First-principles data

When phosphorus in an interstitial position (P_i) in Pr3Th5As8 (space group R-3m) is calculated with r2SCAN+rVV10 (remark: sensitive to the k-mesh), the single-atom phosphorus binding energy in the host is -1.44 eV.
We ran a search for surface states (r2SCAN) on wurtzite-stannite Cu2CdGeS4 and found that its computed in-gap extent of unoccupied surface states below the bulk CBM is 0.00 eV, its computed in-gap extent of occupied surface states above the bulk VBM is 0.00 eV and its computed total in-gap energy width of surface states is 0.00 eV.
When Sr3SbBO3 (space group P63/mmc) is calculated with r2SCAN+rVV10, the calculated density is 4.41 g/cm3, the E_compound − E_competing phases is -52 meV per atom and the atomization energy per atom is 5.55 eV atom⁻¹.
We ran r2SCAN+rVV10 on YIrSi (space group Pnma) and found that its total magnetic moment per atom is 0.00 Bohr magnetons per atom.
When Ta2Nb2Ru(11-20) (space group R-3m) is calculated with r2SCAN meta-GGA, the r2SCAN-calculated energy of nondissociative adsorption of H2O is -0.85 eV.
When Mg3Ni3MnO8 (space group R-3m) is calculated with r2SCAN+U, the computed smallest direct gap is 2.78 eV.
We ran r2SCAN meta-GGA on CdO(1 0 0) (space group Fm-3m) and found that its ionisation energy is 4.98 eV.
We ran r2SCAN, harmonic on La2SnSb (space group R-3m) and found that its r2SCAN frequency of the lowest optical mode at Γ (negative values denote imaginary frequencies) is 91 cm^-1, its highest Γ-point phonon frequency without LO-TO splitting (r2SCAN) is 128 cm^-1, its r2SCAN frequency of the softest cell-doubling mode (imaginary shown as negative) is 42 cm^-1, its most negative vibrational frequency with the r2SCAN meta-GGA (0 if all frequencies are real) is 0 cm^-1, its highest lattice vibrational frequency from the r2SCAN meta-GGA is 143 cm^-1 and its mean vibrational frequency from the r²SCAN functional is 97 cm^-1.
When AgCuZnSiTe4 (space group I-4) is calculated with HSE06 hybrid DFT, the atomic volume is 28.4 Å3/atom.
We ran r2SCAN meta-GGA on Tb5Sb4Te (space group Immm) and found that its calculated density is 7.83 g/cm3, its E_compound − E_competing phases is 2 meV per atom and its density of states at the Fermi level is 0.21 per eV per atom.
When Ag2CdSiTe2S2 (space group C2) is calculated with HSE06 with spin-orbit coupling where it matters, averaged at 300 K, over all directions, the avg. m_h* at the HSE06 level is 0.79 m₀.
We ran r2SCAN meta-GGA on the (10-3) surface of Ag13Ga5 (space group Pm) and found that its surface energy σ is 0.95 J/m².
We ran r2SCAN+rVV10, against HSE06's band edges on oxygen in an interstitial position (O_i) in Bi3AsTe6 (space group R3m) and found that its acceptor ionization energy is 0.57 eV and its energy separation between the deepest defect level and the nearest band edge is 0.07 eV.
We ran r2SCAN meta-GGA on FeCoB(1 1 3) (space group Fmmm) and found that its surface energy σ is 2.64 J/m².
When CaThN2 (space group R-3m) is calculated with HSE06 hybrid DFT (remark: or more), the minimum vertical separation between the two lowest conduction bands near the CBM (HSE06) is 3 eV.
When ordered MgSe0.5S0.5 (space group P-4m2) is calculated with r2SCAN meta-GGA, the computed smallest direct gap is 3.48 eV.
We ran HSE06 hybrid DFT on Lu2O3 (space group Ia-3) and found that its atomic volume is 14.0 Å3/atom. Experimentally, Lu2O3 (Ia-3) has a volume of 14.04 Å³/atom (diffraction).
We ran r2SCAN meta-GGA on Ba3P4 (space group Fdd2) and found that its atomic volume is 30.4 Å3/atom. As measured, Ba3P4 (Fdd2) has a volume of 29.74 Å³/atom (diffraction).
When L12 Pt3In (space group Pm-3m) is calculated with r2SCAN meta-GGA, the rigidity modulus is 68 GPa and the Young's modulus E is 185 GPa.
We ran r2SCAN+rVV10 on NaSnSbTe3 (space group P3m1) and found that its atomic volume is 31.5 Å3/atom.
We ran r2SCAN meta-GGA on the (12-32) surface of Ra4ZrO6 (space group R-3c) and found that its surface energy σ is 0.69 J/m².
We ran r2SCAN meta-GGA on Li2CaGeO4 (space group I-42m) and found that its energy of the self-trapped hole level above the valence band maximum is 2.09 eV and its STH binding energy is 0.67 eV.
We ran r2SCANh on ordered AgGaSe1.5S0.5 (space group C2) and found that its computed smallest direct gap is 1.69 eV, its calculated density is 5.43 g/cm3 and its E_compound − E_competing phases is 2 meV per atom.
We ran DFT (PBEsol) on TiTa2C3 (space group Immm) and found that its atomic volume is 10.6 Å3/atom.
When fluorine in an interstitial position (F_i) in monoclinic LaTaO4 is calculated with r2SCAN, against HSE06's band edges, the donor energy level below the bottom of the conduction band is 3.18 eV, the acceptor ionization energy is 1.84 eV and the energy separation between the deepest defect level and the nearest band edge is 1.84 eV.
We ran r2SCAN+rVV10 on Ba3As2 (space group Pnma) and found that its enthalpy of formation is -1.34 eV atom⁻¹.
When Ag2CdGeS4 (space group Pna21) is calculated with the study of doping limits (r2SCAN, against HSE06's band edges), the n-type doping limit (E_CBM − E_F) is 0.39 eV and the VBM-referenced Fermi energy at the hole-doping limit is 0.40 eV.
We ran r2SCAN meta-GGA on Co5Al4Si(1 0 5) (space group P4/mmm) and found that its surface energy σ is 2.15 J/m².
When CdP4 (space group P21/c) is calculated with r2SCAN meta-GGA, the computed E_gap is 0.62 eV. As measured, it has a band gap of 0.91 eV.
We ran r2SCAN meta-GGA on Zn3Mn2Ta4O16 (space group P1) and found that its bulk modulus B_0 is 125 GPa.
We ran r2SCANh on Al4V2O9 (space group P-3c1) and found that its computed E_gap is 1.83 eV.
We ran r2SCAN+rVV10 on Y3SnSe2 (space group C2/c) and found that its enthalpy of formation is -1.71 eV atom⁻¹.